r2SCAN+rVV10 run on Ag2CuAsS4 [I-4] finished: formation energy from the elements = -0.18 eV atom⁻¹
Boltzmann equation in r2SCAN+rVV10 run on BeAg₂GeTe₄ [I-4], temperature: 600 finished: mean phonon Γ/ω at 600 K (r2SCAN BTE) = 7.62 %
r2SCAN+U run on MnSrGe₂O₆ [C2/c] finished: max. atomic moment = 4.25 μ_B, net magnetization = 0.00 T, lowest energy among non-FM spin configurations, referenced to FM = -5 meV per magnetic atom
r2SCAN+U run on V₂GaO₄ [I4₁/amd] finished: modulus of elasticity in shear = 73 GPa, Young's modulus = 195 GPa
r2SCAN+rVV10 run on Al₂Zn₃Te₆ [C2], (20-1) facet finished: E_vac − E_VBM = 5.38 eV
DFT (r2SCAN) run on NbTi₄C₄ [C2/m] finished: room-temperature resistivity = 20.3 μΩ-cm
DFT (r2SCAN) run on MnCuSr₂O₃S [P4/nmm], (102) facet finished: work function = 3.38 eV
r2SCAN+rVV10 run on Ti5Mo3 [Pmm2] finished: volume = 16.2 Å^3/atom
G₀W₀@r2SCAN (with r2SCAN's spin-orbit coupling added) run on YTa3O9 [P21/m] finished: calculated minimum direct band gap (G0W0+SOC) = 4.50 eV, calculated difference between the direct and fundamental band gaps (G0W0+SOC) = 0.18 eV
Boltzmann equation in r2SCAN+U run on Sr2Pb2CuFeO6 [Pnc2] finished: coherence fraction κC/κL at 300 K (r2SCAN+U, BTE) = 23.61 %, mean relative phonon linewidth at 300 K (r2SCAN+U) = 6.1 %
G₀W₀@r2SCAN run on AgTe₃ [Im-3m] finished: mean free path for inelastic scattering of 5 eV electrons at the G0W0 level = 3.9 nm, quasihole lifetime at 2 eV from one-shot GW = 4.1 fs, hole IMFP at 2 eV (G0W0) = 4.0 nm
r2SCAN, averaged at 300 K, over all directions run on Be₂GeSiN₄ [I-4] finished: average hole effective mass = 0.93 m_0
GW (G₀W₀@r2SCAN) run on rhombohedral C60 polymer (carbon) finished: calculated bandgap = 1.72 eV; vs experiment: C (diamond, Fd-3m): band gap 5.45 eV (undoped)
DFT (r2SCAN) run on Co₂Tb₃Ge₇ [Cmmm] finished: bulk modulus B0 = 105 GPa
hybrid DFT (HSE06) run on Zn₃Sr₂O₅ [Immm] finished: formation energy from the elements = -1.94 eV atom⁻¹
DFT (r2SCAN) run on Mn3Fe2 [R-3m] finished: formation energy from the elements = 0.16 eV atom⁻¹
DFT (r2SCAN) run on α-silver orthovanadate finished: bulk modulus B0 = 71 GPa
DFT (r2SCAN) run on CuLa₄LiO₈ [Cmmm] finished: maximum IR mode intensity = 2302 km/mol per formula unit, total IR intensity per unit volume = 61.80 km/mol per Å³, IR intensity ratio I_max/ΣI = 20 %, highest Γ-point phonon frequency without LO–TO splitting = 701 1/cm; vs experiment: La2Li0.5Cu0.5O4 (alloy, I4/mmm): highest zone-centre phonon 710 cm⁻¹ (infrared transmission of powder in KBr)
DFT (r2SCAN) run on KSi₂O₃N [P6₃22] finished: modulus of elasticity in shear = 54 GPa, Young's modulus = 131 GPa
r2SCAN+rVV10 run on ZnSnAsP [I212121], (211) surface finished: surface energy = 0.89 J/m^2
r2SCAN's bands fitted to HSE06's (with spin-orbit coupling) run on rhombohedral perovskite AlBiO₃ finished: HSE06 band gap of the underlying bands, including spin–orbit coupling = 3.69 eV
DFT (r2SCAN) run on Mn₂MgSb₂ [P-3m1], (01-11) facet finished: surface energy = 0.68 J/m^2
ensemble Monte Carlo (on r2SCAN's valleys corrected by HSE06) run on β-lithium gallate finished: peak electron drift velocity = 2.216 10⁷ cm/s, field strength at which the electron drift velocity rises to 90% of its maximum = 550 kV/cm, electron mobility parallel to the electric field (Monte Carlo) = 230 cm² V⁻¹ s⁻¹, mean electron energy ⟨E⟩ (F = 100 kV/cm) = 0.054 eV, average electron velocity over the first 50 nm at 100 kV/cm = 0.97 10⁷ cm/s, electron drift velocity at 100 kV/cm = 1.03 10⁷ cm/s
Boltzmann equation in the hybrid HSE06 run on ordered Mg₀.₈Zn₀.₂O [C2/m] finished: ratio of coherences' conductivity κC to total lattice thermal conductivity at 300 K (Boltzmann equation, HSE06) = 5.00 %, ratio of κL along the most conductive direction to that along the least conductive at 300 K (Boltzmann transport, HSE06) = 1.84, HSE06 Boltzmann-transport lattice thermal conductivity κl along the poorest-conducting direction at 300 K = 10.96 W/(m K), mean relative phonon linewidth at 300 K (BTE, HSE06) = 1.50 %, HSE06 lattice thermal conductivity κ_lat at 300 K, averaged over x, y and z = 15.59 W/(m K)